Calculated properties

PET-OMat-S (machine-learned potential) run on Be2Cd3Se4Te (space group R3m, no. 160) finished: formation energy = -0.49 eV/atom
rMS-RPBEl run on pyrite-type PdS2 (space group Pa-3), at 4 GPa finished: volume = 16.8 Å³/atom; vs expt.: PdS2 (Pbca) at ambient pressure: volume 18.99 Å³/atom (diffraction)
DFT-PBEsol run on PtNi4 (space group I4/mmm), spins ferromagnetic finished: lattice constant a = 2.591 Å, lattice constant c = 17.05 Å, density = 12.47 g/cm³, mean distance to the nearest neighbour = 2.466 Å
DFT-HSE06 run on MoCrF6 (space group R-3, no. 148) finished: largest spin moment on one atom = 2.938 μB
PET-OMat-S (machine-learned potential) run on RhTa (space group Pm-3m, no. 221) (remark: doubtful: the cell is unstable against strain in DFT) finished: elastic constant C11 = 94.66 GPa, elastic constant C12 = 283.6 GPa, elastic constant C44 = 15.87 GPa
PET-OMAD-S (machine-learned potential) run on AlInS2 (space group Cm, no. 8) finished: formation energy = -0.79 eV/atom
DFT-r2SCAN run on Zn4Pb2SSe5 (space group P3m1, no. 156) finished: hole mass (harmonic mean over directions) = 1.222 m_e
DFT-r2SCAN run on Sn3As4 (space group P-43m, no. 215), at 2 GPa finished: lattice constant a = 5.733 Å, density = 5.781 g/cm³, mean distance to the nearest neighbour = 2.630 Å
DFT-PBEsol run on Hf2CBi (space group P63/mmc, no. 194) finished: lowest optical phonon at the zone centre (negative if imaginary) = 49.60 cm⁻¹
DD-RSH-CAM run on C20H14N2O8 (space group P-1, no. 2) finished: theoretical band gap = 4.03 eV
DFT-PBEsol run on KSbSe2 (space group P4/mbm, no. 127) finished: formation energy = -0.46 eV/atom
DFT-PBEsol run on Cs2CrClBr5 (space group I4mm) finished: density of states within about 0.2 eV of the Fermi level = 1.030 states/eV per atom, spin polarisation near the Fermi level = 75.27 %, largest spin moment on one atom = 2.293 μB
DFT-PBEsol run on CoSc2As (space group Amm2, no. 38), +2.4% biaxial strain in the (010) plane, other dimensions held finished: density of states within about 0.2 eV of the Fermi level = 0.695 states/eV per atom, mean Fermi velocity = 1.946 10⁵ m/s, energy relative to the unstrained cell = 15.16 meV/atom, mean in-plane stress, positive in tension = 5.750 GPa
DFT-PBEsol run on Ti2LaBaO6 (space group P4/mmm, no. 123), at 5 GPa finished: volume = 12.0 Å³/atom
PET-OMAD-S (machine-learned potential) run on Al4Ga2AsP5 (space group P3m1, no. 156) finished: volume = 20.7 Å³/atom
DFT-r2SCAN run on Zr2Si (space group Pnma) finished: lattice constant a = 7.107 Å, lattice constant b = 3.887 Å, lattice constant c = 8.619 Å, density = 5.874 g/cm³, mean distance to the nearest neighbour = 2.754 Å, shortest distance from Zr to its first shell of neighbours = 2.718 Å; vs expt.: Zr2Si (Al2Cu type, I4/mcm): density 6.04 g/cm³
DFT-r2SCAN run on GaCo2Ge (space group Fm-3m, no. 225) finished: formation energy = -0.10 eV/atom
DFT-PBEsol run on Al6Zn4TiHf (space group I-42m, no. 121) finished: lowest optical phonon at the zone centre (negative if imaginary) = 92.42 cm⁻¹
DFT-r2SCAN run on In2CuAgSe4 (space group I-42m, no. 121) finished: volume = 26.2 Å³/atom
SG4 run on TaZr4C3N2 (space group R-3m, no. 166) finished: volume = 12.0 Å³/atom
DFT-PBEsol run on Au3Pd4Ta2 (space group C2/m, no. 12) finished: formation energy = -0.37 eV/atom
r²SCAN+rVV10 run on CoTaTe5 (space group Cmcm, no. 63) finished: bulk modulus = 42 GPa
HSE06+D3(BJ) run on NbVO5 (space group P4/nmm, no. 129), +1.5% uniaxial strain along [100] finished: theoretical smallest direct gap = 2.739 eV
optB88-vdW run on Nb3TiS8 (space group P-3m1, no. 164), -3% biaxial strain in the (0001) plane finished: density of states within about 0.4 eV of the Fermi level = 0.460 states/eV per atom
HSE06+D3(BJ) run on C2H2N2S (space group Pnma), at 8 GPa (remark: without LO-TO splitting) finished: highest zone-center phonon frequency = 3608 cm-1
DFT-PBEsol run on BAl3As2P2 (space group Pm, no. 6) finished: lowest optical phonon at the zone centre (negative if imaginary) = 76.32 cm⁻¹
DFT-PBEsol run on TiVO3 (space group Pm-3m) (remark: not the ground state; without LO-TO splitting) finished: highest zone-center phonon frequency = 660 cm-1
TASK run on C4H4Cl2 (space group P-1), at 3 GPa finished: mean electron effective mass = 0.99 m_e
BEEF-vdW run on Cu3NS4 (space group I-42m, no. 121), on the lattice of Cu3BS4 finished: density of states within about 0.2 eV of the Fermi level = 0.392 states/eV per atom
DD-RSH-CAM run on MgGeP2 (space group I-42d, no. 122), at 6 GPa finished: theoretical band gap = 1.87 eV; vs expt.: MgGeP2 (sphalerite, F-43m) at ambient pressure: band gap 2.0 eV
DFT-r2SCAN run on FeRuAu2O8 (space group I-4) finished: net magnetic moment = 0.12 μB/atom
rev-vdW-DF2 run on CoPd2PtTe6 (space group R-3), at 2 GPa (remark: doubtful) finished: density of states within about 0.2 eV of the Fermi level = 0.486 states/eV per atom